First-principles data

body-centered cubic Ag3PO4 by r2SCAN => volume 14 Å3/atom; vs measured: volume 13.68 Å³/atom (diffraction)
SrTeO4 (Pbcn, no. 60) by r2SCANh => volume 15 Å3/atom; vs measured: volume 15.40 Å³/atom (295 K, diffraction)